{"compound": "Be4ZrTi", "space_group": "Immm", "system": "under biaxial strain of +1% in the (001) plane", "method": "DFT-PBEsol", "density of states within about 0.2 eV of the Fermi level [states/eV per atom]": 0.564, "energy relative to the unstrained cell [meV/atom]": 2.150, "mean in-plane stress, positive in tension [GPa]": 2.669}
{"compound": "HfTiAl2", "space_group": "P4/mmm", "method": "r2SCAN-L", "energy of formation [eV/atom]": -0.4}
{"compound": "Cs2TeN2", "space_group": "R-3m", "method": "WC", "energy of formation [eV/atom]": -0.6}
{"compound": "Nb5Ag", "space_group": "Cmmm", "system": "[100] axis strained uniaxially by -1.5%", "method": "MACE-MPA-0 (machine-learned potential)", "volume [Å³/atom]": 18}
{"compound": "Ga4Al2PSb5", "space_group": "P3m1", "method": "r2SCAN+SOC", "volume [Å³/atom]": 27}
{"compound": "Fr4ZnAs2", "space_group": "R-3m", "method": "DFT-HSE06", "density [g/cm³]": 5.391, "mean distance to the nearest neighbour [Å]": 3.146, "lattice constant a [Å]": 6.411, "lattice constant c [Å]": 28.75, "mean distance from the As site to its first shell of neighbours [Å]": 2.317}
{"compound": "YCu4Zn2", "space_group": "I4/mmm", "system": "under biaxial strain of +1.5% in the (001) plane", "method": "DFT-HSE06", "calculated band gap [eV]": 0.0}
{"compound": "SnO2", "space_group": "P3221", "method": "AM05", "calculated band gap [eV]": 1.9, "measured": "SnO2 (tetragonal): band gap 3.6 eV (bulk value)"}
{"compound": "CdHg3Te4", "space_group": "R3m", "system": "at 0.5 GPa", "method": "DFT-r2SCAN", "lattice constant a [Å]": 4.631, "lattice constant c [Å]": 45.27, "density [g/cm³]": 7.257, "mean distance to the nearest neighbour [Å]": 2.832, "shortest distance from Cd to its first shell of neighbours [Å]": 2.829, "longest distance from Cd to its first shell of neighbours [Å]": 2.831}
{"compound": "Nb4Si3GeTe4", "space_group": "I-42m", "method": "rVV10", "volume [Å³/atom]": 22}
{"compound": "PtAu3", "space_group": "C2/m", "method": "DFT-r2SCAN", "energy of formation [eV/atom]": 0.0}
{"compound": "Si3GeS8", "space_group": "P1", "method": "rVV10", "hole mass (harmonic mean over directions) [m_e]": 1.433, "shear modulus (Hill average) [GPa]": 10.03, "Young's modulus (Hill average) [GPa]": 25.75, "highest zone-centre vibration of the computed cell [cm⁻¹]": 558.5, "energy of mixing from SiS2 and GeS2 in the P21/c structure [meV/atom]": 0.867, "Poisson's ratio (Hill average)": 0.284}
{"compound": "SrSeO4", "space_group": "I41/a", "method": "DFT-r2SCAN", "volume [Å³/atom]": 14, "measured": "SrSeO4 (P21/c): volume 14.52 Å³/atom (diffraction)"}
{"compound": "NaLuTe2", "space_group": "P-3m1", "method": "PET-OMat-S (machine-learned potential)", "lowest optical phonon at the zone centre (negative if imaginary) [cm⁻¹]": 82.68, "mean lattice thermal conductivity at 300 K [W/(m K)]": 1.515, "lattice thermal conductivity across the c axis at 300 K [W/(m K)]": 1.893, "lattice thermal conductivity along the c axis at 300 K [W/(m K)]": 0.758, "mean lattice thermal conductivity at 300 K with a single isotope of each element [W/(m K)]": 1.522}
{"compound": "In5N4P", "space_group": "R3m", "system": "-1.5% uniaxial strain along [0001]", "method": "DFT-r2SCAN", "volume [Å³/atom]": 17}
{"compound": "Y2Pd2CdHgGe4", "space_group": "C222", "method": "DFT-PBEsol", "volume [Å³/atom]": 19}
{"compound": "K2NaLiTe2", "space_group": "P-4m2", "method": "DFT-PBEsol", "shear modulus (Hill average) [GPa]": 10.47, "Young's modulus (Hill average) [GPa]": 26.71, "elastic constant C11 [GPa]": 36.24, "elastic constant C12 [GPa]": 8.85, "elastic constant C13 [GPa]": 14.51}
{"compound": "CaPb2Br2Cl4", "space_group": "Cm", "method": "vdW-DF-C09", "remark": "doubtful", "hole mass (harmonic mean over directions) [m_e]": 1.488}
{"compound": "RbOsF6", "space_group": "R-3m", "method": "DFT-HSE06", "energy of formation [eV/atom]": -2.3}
{"compound": "InGa2BP4", "space_group": "Cm", "method": "DFT-r2SCAN", "calculated band gap [eV]": 0.9}
{"compound": "LaCuAl2Ga", "space_group": "I4mm", "system": "+3% biaxial strain in the (001) plane", "method": "DFT-HSE06", "lowest optical phonon at the zone centre (negative if imaginary) [cm⁻¹]": 94.48}
{"compound": "Lu2YBiO6", "space_group": "R3", "system": "on the lattice of Lu2BiSbO6", "method": "DFT-HSE06", "calculated band gap [eV]": 4.6}
{"compound": "Al8As5Sb3", "space_group": "R3m", "method": "HISS", "calculated smallest direct gap [eV]": 1.652}
{"compound": "HfZrV2Si2", "space_group": "I4mm", "method": "vdW-DF-cx", "density of states within about 0.2 eV of the Fermi level [states/eV per atom]": 0.559}
{"compound": "Sn3CdSSe3", "space_group": "R3m", "method": "MS1", "remark": "doubtful: it includes the strain energy of another functional's geometry", "energy of formation [eV/atom]": -0.4}
{"compound": "Na2SrO2", "space_group": "P-3m1", "method": "DFT-PBEsol", "mean electronic relative permittivity": 3.433, "long-wavelength refractive index (mean over directions)": 1.853, "birefringence (extraordinary less ordinary index)": -0.021}
{"compound": "Nb2VRh", "space_group": "P4/mmm", "system": "+4.5% biaxial strain in the (001) plane, other dimensions held", "method": "PET-OMAD-S (machine-learned potential)", "remark": "without LO-TO splitting", "top optical phonon [cm-1]": 244}
{"compound": "WPtRu", "space_group": "P4/nmm", "method": "PET-OMat-S (machine-learned potential)", "energy of formation [eV/atom]": -0.1}
{"compound": "Ag3NO3S", "space_group": "R3c", "method": "AM05", "energy of formation [eV/atom]": -0.3}
{"compound": "NbPdGe", "space_group": "P63mc", "method": "MS2", "density of states within about 0.2 eV of the Fermi level [states/eV per atom]": 0.627}
{"compound": "BaLaZn2Ge2", "space_group": "P-3m1", "system": "fixed BaLaZn2Si2 cell", "method": "DFT-HSE06", "calculated band gap [eV]": 0.0}
{"compound": "Mg3Al2O6", "space_group": "R3m", "method": "DFT-HSE06", "calculated smallest direct gap [eV]": 5.470}